PBEsol predicts that Na2HfSO6 (space group R-3) has a bulk modulus B of 175 GPa. PBEsol gives Ga7P3As2Sb2 (space group R3m) (+3.6% shear strain between [11-20] and [0001]) a lowest ω_opt(Γ) (< 0 if imaginary) of 30.58 cm^-1. r²SCAN+D3(BJ)-ATM gives MgGeP2 (space group I-42d) (+2% biaxial strain in the (100) plane) a strain-induced change in total energy of 5.513 meV per atom and a mean in-plane stress σ∥ (positive = tensile) of 1.985 GPa. PET-OMat-S (machine-learned potential) gives NiPdCaP2 (space group I-4m2) an elastic modulus C44 of 60.54 GPa, a Hill-averaged Poisson ratio of 0.309, an isotropic aggregate VP of 5.619 km/s, a transverse elastic wave velocity in the polycrystal of 2.953 km/s and a θD^el of 392.3 K. PBEsol predicts that AuKBr2 (space group R-3m) has a volume of 44.2 Å^3/atom. SCAN+rVV10 gives ordered Si0.5Ge0.5 (space group Iba2) a near-Fermi-level density of states (DOS, window half-width ≈ 0.2 eV) of 0.075 states/eV per atom. In the lab, unstrained MoSrO4 (I41/a) shows a highest zone-centre phonon of 886 cm⁻¹ (powder, FT-Raman). PBEsol+U gives MoSrO4 (space group R-3m) (on the lattice of SrUO4) (remark: without LO-TO splitting) a highest phonon wavenumber at q = 0 (without LO–TO splitting) of 752 cm^-1. r²SCAN+rVV10 gives SnSe (space group P63mc) (on the lattice of GeSe) a mean nearest-neighbour distance of 2.653 angstrom and an average nearest-neighbor distance at the 3-coordinate Sn site of 2.653 angstrom. rVV10 gives Te2Se (space group P63mc) a volume of 31.4 Å^3/atom. PET-OMAD-S (machine-learned potential) gives Cd2Cu2MgSr (space group P-3m1) a bulk modulus B of 44 GPa. optB88-vdW predicts that Al3Au2IrTi2Hf (space group Amm2) has a formation energy per atom of -0.68 eV/atom. PET-OMAD-S (machine-learned potential) gives Mg2CaNP (space group P4/mmm) a formation energy per atom of -0.88 eV/atom. r2SCAN gives Al2MgS4 (space group P-42m) a lowest ω_opt(Γ) (< 0 if imaginary) of 138.3 cm^-1. PBEsol gives Li2NaTaS4 (space group P-42m) (+4.5% biaxial strain in the (001) plane) a volume of 33.9 Å^3/atom. SevenNet-0 (machine-learned potential) predicts that InGaAsSb (space group P4mm) (+1.5% biaxial strain in the (001) plane) has a volume of 27.1 Å^3/atom. r2SCAN gives Y2La3Mg (space group P4/mmm) (-0.75% uniaxial strain along [110]) (remark: doubtful: it relaxed to a cell whose proportions differ from the given one's by over 8%) a near-Fermi-level density of states (DOS, window half-width ≈ 0.2 eV) of 1.411 states/eV per atom, a strain-induced change in total energy of 0.152 meV per atom and a uniaxial stress (+ tensile, − compressive) of -0.144 GPa. GFN1-xTB (tight binding) gives ordered In0.75Al0.25P0.5As0.5 (space group P3m1) a lowest ω_opt(Γ) (< 0 if imaginary) of 20.70 cm^-1. LDA predicts that Nb4Rh4Bi3Sb (space group P-43m) has a net magnetization of 0.00 μB per atom. AFQMC gives Ge2N2O (space group Cmc21) an atomization energy per atom of 4.783 eV/atom. r2SCAN predicts that Si4C3Ge (space group P-43m) (-3% biaxial strain in the (001) plane) has a crystallographic density Dx of 3.776 g/cc, a mean nearest-neighbour distance of 1.966 angstrom, a minimum first-shell coordination distance d_min of Ge of 2.175 angstrom, a maximum first-shell bond length around germanium of 2.175 angstrom and an εzz (z normal to the (001) plane) of 2.030 %. LDA+SOC predicts that ordered MgS0.25Te0.75 (space group Amm2) has a volume of 29.4 Å^3/atom. r2SCAN gives CoFeB2 (space group Imm2) a near-Fermi-level density of states (DOS, window half-width ≈ 0.2 eV) of 0.439 states/eV per atom, a mean carrier speed at the Fermi energy of 2.871 10⁵ m/s, a G_Hill of 120.9 GPa, an isotropic Young's modulus in the Voigt–Reuss–Hill (VRH) scheme of 315.8 GPa, a Hill-averaged Poisson ratio of 0.306 and an isotropic aggregate VP of 7.988 km/s. HSE06 predicts that Tl6Si5 (space group R-3c) has a volume of 25.5 Å^3/atom. PBEsol gives CuCa2N2 (space group I4/mmm) a formation energy per atom of -0.65 eV/atom.